DFT results

[PET-OMat-S (machine-learned potential)] K2OsBr6 in Fm-3m, -2% uniaxial strain along [001]: volume = 32.5 Å³/atom; vs observed: unstrained K2OsBr6 (Fm-3m): volume = 30.35 Å³/atom (diffraction)
[PBE] Ge1 Sb1 Sc1 Se2 Te2 in I4̄m2, #119, -1.2% uniaxial deformation along [001]: volume = 28.2 Å³/atom
[PBE+D3(BJ)] I2 P2 Sb2 Sn1 in R3m, #160: volume = 26.9 Å³/atom
[PET-MAD-S 1.6 (machine-learned potential)] lead metastannate in Amm2, #38, (010) in-plane biaxial strain of +2.25%: volume = 14.3 Å³/atom; vs observed: unstrained PbSnO3 (Fd-3m): volume = 15.39 Å³/atom (diffraction)
[PBE] Br1 Cl3 Cs4 in Pmmm, #47: volume = 38.4 Å³/atom
[PBEsol] As1 Cs2 I6 Li1 in P4/mmm, #123, (001) in-plane biaxial strain of +1%: volume = 39.4 Å³/atom
[PBEsol] Hf1 Mo1 N2 in P3̄m1, #164: volume = 10.7 Å³/atom
[rigid-ion Morse (force field)] Ge1 O8 Si3 in C2/m, #12, (100) in-plane biaxial strain of +1.5%: volume = 8.8 Å³/atom